When Li2TaNbO6 (R3) (+3.6% uniaxial strain along [0001]) is calculated with HSE06@PBE, the theoretical minimum direct energy gap is 5.431 eV.

We ran HSE03 on Al2CuAgS4 (I-4) and found that its theoretical minimum direct energy gap is 2.699 eV.

When Hf2BiKO6 (Pmm2) (ε_[010] = +1.5%, uniaxial) is calculated with DFT-PBE, the theoretical minimum direct energy gap is 3.189 eV.

We ran GW (G0W0@PBEsol) on SnGeSSe (Pm) (under +2.25% shear between [010] and [100]) and found that its theoretical minimum direct energy gap is 1.256 eV.

We ran HSE06@PBE on ordered InSe0.5S0.5 (Pmn2_1) (+1.6% biaxial strain parallel to (001), zero out-of-plane strain) and found that its theoretical minimum direct energy gap is 2.144 eV.

We ran HSE06@PBE on SnHfO4 (R-3m) (at 2.5 GPa) and found that its theoretical minimum direct energy gap is 4.560 eV.

We ran PBE+D2 on rock-salt LiCl ((110) plane strained biaxially by +0.8%) and found that its theoretical minimum direct energy gap is 6.463 eV. Measurements on unstrained LiCl (Fm-3m) find a band gap of 9.4 eV.

We ran HSE06@PBE on SnZrSr2O6 (C2/m) and found that its theoretical minimum direct energy gap is 5.684 eV.

When WMoCaSrO8 (I-4) ((001) plane strained biaxially by +2%) is calculated with DFT-PBE, the theoretical minimum direct energy gap is 3.741 eV.

When AlGa2InP4 (Pm) is calculated with DFT (LDA), the theoretical minimum direct energy gap is 1.156 eV.

When Re2AuAgO8 (I-4) is calculated with DFT-PBE, the theoretical minimum direct energy gap is 1.303 eV.

When PbHfSr2O6 (P4/mmm) is calculated with HSE06@PBE, the theoretical minimum direct energy gap is 2.790 eV.

We ran PBE0 on HgNa4Sb2 (R-3m) and found that its theoretical minimum direct energy gap is 2.109 eV.

When Zn2Mg2STe3 (Pmm2) (lattice parameters set to Mg2Cd2STe3 values) is calculated with HSE06@PBE, the theoretical minimum direct energy gap is 1.799 eV.

When Ti2ZrHfO8 (Pm) is calculated with DFT-PBEsol, the theoretical minimum direct energy gap is 2.900 eV.

We ran DFT (LDA) on AlScIn2N4 (Cm) (lattice parameters set to In2GaAlN4 values) and found that its theoretical minimum direct energy gap is 1.308 eV.

When CdSnO2 (P4/nmm) is calculated with rev-vdW-DF2, the theoretical minimum direct energy gap is 1.314 eV.

When wurtzite InP (under +2.25% shear between [11-20] and [1-100]) is calculated with mBJ, the theoretical minimum direct energy gap is 1.395 eV. Experiment gives InP (P63mc) a band gap of 1.42 eV (nanostructure, 300 K, photoluminescence).

We ran DFT-PBEsol on In2AlSc5N8 (P2) and found that its theoretical minimum direct energy gap is 1.273 eV.

We ran HSE06@PBE on GaAl2N2P (P21) and found that its theoretical minimum direct energy gap is 3.602 eV.

We ran GW (G0W0@PBE) on cubic HgF2 (lattice parameters set to CdF2 values) and found that its theoretical minimum direct energy gap is 2.734 eV.

When TiMgO3 (C2/m) is calculated with DFT-PBE, the theoretical minimum direct energy gap is 2.902 eV. When TiMgO3 (geikielite, R-3) is measured, the band gap is 3.7 eV.

We ran PBE0@PBE on Bi5Sb3S12 (Pm) and found that its theoretical minimum direct energy gap is 2.626 eV.

When Bi2O2Se (R3m) is calculated with HSE06@PBE, the theoretical minimum direct energy gap is 1.728 eV.